Computed values

ordered Hf₀.₄Zr₀.₆O₂ [I4/mmm], -0.5% biaxial strain in the (001) plane | DFT (PBE) | lattice parameter along the a axis 3.588 Å | cell parameter along the c axis 25.55 Å | density 7.984 g/cm^3 | ⟨dNN⟩ 2.199 Å | distance from hafnium to the closest atom in its first coordination shell 2.195 Å | longest Hf–neighbour distance in the first coordination sphere 2.195 Å
Ru4PtCu4Al3 [Cm], +2% biaxial strain in the (001) plane | DFT (PBE) | lattice parameter along the a axis 8.353 Å | unit-cell parameter b 4.869 Å | cell parameter along the c axis 8.355 Å | density 9.396 g/cm^3 | ⟨dNN⟩ 2.446 Å | distance from platinum to the closest atom in its first coordination shell 2.393 Å
ordered W₀.₅Mo₀.₅Co₃ [P-6m2] | DFT (PBEsol) | lattice parameter along the a axis 5.040 Å | cell parameter along the c axis 4.035 Å | density 11.85 g/cm^3 | ⟨dNN⟩ 2.461 Å | distance from tungsten to the closest atom in its first coordination shell 2.516 Å | longest W–neighbour distance in the first coordination sphere 2.520 Å
BaTi₂O₅ (barium dititanate) [C2], -2.4% biaxial strain in the (100) plane | DFT (PBEsol) | lattice parameter along the a axis 17.15 Å | unit-cell parameter b 3.816 Å | cell parameter along the c axis 9.196 Å | density 5.322 g/cm^3 | ⟨dNN⟩ 1.943 Å | distance from titanium to the closest atom in its first coordination shell 1.724 Å [expt.: BaTi2O5 (C2): a = 16.909, b = 3.937, c = 9.419 Å (single crystal, on the paper's own axes); unstrained BaTi2O5 (monoclinic, C2): density = 5.2 g/cm³ (single crystal)]
LiBiO₃ (lithium bismuthate) [R-3c] | DFT (PBE) | lattice parameter along the a axis 5.456 Å | cell parameter along the c axis 14.46 Å | density 7.052 g/cm^3 | ⟨dNN⟩ 1.969 Å
TiLaO₂S [P4/mmm], at 12 GPa | DFT (PBE) | lattice parameter along the a axis 3.920 Å | cell parameter along the c axis 4.618 Å | density 5.870 g/cm^3 | ⟨dNN⟩ 2.192 Å | distance from titanium to the closest atom in its first coordination shell 1.960 Å | longest Ti–neighbour distance in the first coordination sphere 1.960 Å
Sn₄Ni₉Nd [I4/mcm] | DFT (PBE) | lattice parameter along the a axis 8.372 Å | cell parameter along the c axis 12.23 Å
NbTaNa₂O₆ [R3], +1% biaxial strain in the (0001) plane | DFT (PBEsol) | lattice parameter along the a axis 5.547 Å | cell parameter along the c axis 13.56 Å | density 5.731 g/cm^3 | ⟨dNN⟩ 2.033 Å | distance from tantalum to the closest atom in its first coordination shell 1.930 Å | longest Ta–neighbour distance in the first coordination sphere 2.053 Å
NaInTe2 [I4/mcm] | DFT (PBEsol) | lattice parameter along the a axis 8.219 Å | cell parameter along the c axis 7.124 Å | density 5.425 g/cm^3 | ⟨dNN⟩ 2.987 Å [expt.: a = 8.33, c = 7.27 Å (diffraction)]
rutile germanium dioxide [P4₂/mnm] | DFT (PBE) | lattice parameter along the a axis 4.486 Å | cell parameter along the c axis 2.908 Å | density 5.937 g/cm^3 | ⟨dNN⟩ 1.901 Å | distance from oxygen to the closest atom in its first coordination shell 1.901 Å | longest O–neighbour distance in the first coordination sphere 1.948 Å [expt.: a = 4.39, c = 2.86 Å (rutile), density = 6.239 g/cm³ (α, tetragonal, 293 K)]
ordered Mg₀.₄Zn₀.₆O [Imm2] | DFT (PBEsol) | lattice parameter along the a axis 3.244 Å | unit-cell parameter b 16.18 Å | cell parameter along the c axis 4.516 Å | density 4.552 g/cm^3 | ⟨dNN⟩ 1.970 Å
Pt₆FeMn [I4/mmm] | DFT (PBEsol) | lattice parameter along the a axis 5.468 Å | cell parameter along the c axis 7.701 Å | density 18.48 g/cm^3 | ⟨dNN⟩ 2.728 Å
Al₂O₃ (alumina) [R-3], -3% biaxial strain in the (0001) plane | DFT (PBE) | lattice parameter along the a axis 4.704 Å | cell parameter along the c axis 13.74 Å | density 3.858 g/cm^3 | ⟨dNN⟩ 1.832 Å | distance from oxygen to the closest atom in its first coordination shell 1.813 Å | longest O–neighbour distance in the first coordination sphere 1.996 Å [expt.: unstrained Al2O3 (phase not stated): density = 4 g/cm³ (fiber)]
La2Mn3Ge2Si4 [Cmcm] | DFT (PBE) | lattice parameter along the a axis 5.687 Å | unit-cell parameter b 25.54 Å | cell parameter along the c axis 5.676 Å
HfPtGe2 [Pmn21] | DFT (r2SCAN) | lattice parameter along the a axis 3.804 Å | unit-cell parameter b 5.801 Å | cell parameter along the c axis 6.463 Å | density 12.08 g/cm^3 | ⟨dNN⟩ 2.621 Å | distance from germanium to the closest atom in its first coordination shell 2.585 Å
HfSiO₄ (hafnium silicate) [Cmmm], at 6 GPa | DFT (PBE) | lattice parameter along the a axis 6.323 Å | unit-cell parameter b 6.502 Å | cell parameter along the c axis 2.952 Å | density 7.405 g/cm^3 | ⟨dNN⟩ 1.847 Å | Hf-site bond length averaged over the 6 nearest neighbours 2.051 Å [expt.: HfSiO4 (hafnon, zircon type, I41/amd) at ambient pressure: density = 7 g/cm³]
ordered W₀.₁₂₅Mo₀.₈₇₅N [P-6m2], -0.8% biaxial strain in the (0001) plane | DFT (PBE) | lattice parameter along the a axis 2.836 Å | cell parameter along the c axis 22.93 Å | density 10.06 g/cm^3 | ⟨dNN⟩ 2.154 Å | distance from tungsten to the closest atom in its first coordination shell 2.132 Å | longest W–neighbour distance in the first coordination sphere 2.132 Å
Pt5SSe6Te3 [P3m1] | r2SCAN+D3(BJ) | lattice parameter along the a axis 3.808 Å | density 9.444 g/cm^3 | ⟨dNN⟩ 2.555 Å | distance from platinum to the closest atom in its first coordination shell 2.468 Å | longest Pt–neighbour distance in the first coordination sphere 2.657 Å
SnInAg₉Au [P4mm] | DFT (r2SCAN) | lattice parameter along the a axis 4.216 Å | cell parameter along the c axis 12.28 Å | density 10.66 g/cm^3 | ⟨dNN⟩ 2.921 Å | distance from tin to the closest atom in its first coordination shell 2.962 Å | longest Sn–neighbour distance in the first coordination sphere 2.990 Å
Sc₆YN₇ [R-3m], -1.5% biaxial strain in the (0001) plane | DFT (PBEsol) | lattice parameter along the a axis 3.155 Å | cell parameter along the c axis 55.31 Å | density 4.773 g/cm^3 | ⟨dNN⟩ 2.240 Å | distance from yttrium to the closest atom in its first coordination shell 2.337 Å | longest Y–neighbour distance in the first coordination sphere 2.337 Å
Ni2AsSb [P-6m2], at 4 GPa | DFT (PBE) | lattice parameter along the a axis 3.777 Å | cell parameter along the c axis 5.060 Å | density 8.344 g/cm^3 | ⟨dNN⟩ 2.469 Å | distance from arsenic to the closest atom in its first coordination shell 2.493 Å | longest As–neighbour distance in the first coordination sphere 2.493 Å
SeMoO6 [P4/mmm], at 2.5 GPa | DFT (r2SCAN) | lattice parameter along the a axis 3.704 Å | cell parameter along the c axis 7.291 Å | density 4.498 g/cm^3 | ⟨dNN⟩ 1.818 Å | Se-site bond length averaged over the 6 nearest neighbours 1.822 Å
Ni₇Co₂Fe₃ [P-4m2], +1.2% biaxial strain in the (001) plane | DFT (PBEsol) | lattice parameter along the a axis 3.543 Å | cell parameter along the c axis 10.21 Å | density 9.021 g/cm^3 | ⟨dNN⟩ 2.448 Å | distance from cobalt to the closest atom in its first coordination shell 2.443 Å | longest Co–neighbour distance in the first coordination sphere 2.505 Å
Pb₂Mo [P6₄22], -1.5% uniaxial strain along [1-100] | DFT (PBEsol) | lattice parameter along the a axis 5.379 Å | cell parameter along the c axis 7.577 Å | density 13.26 g/cm^3 | ⟨dNN⟩ 2.956 Å | distance from lead to the closest atom in its first coordination shell 2.954 Å | longest Pb–neighbour distance in the first coordination sphere 3.783 Å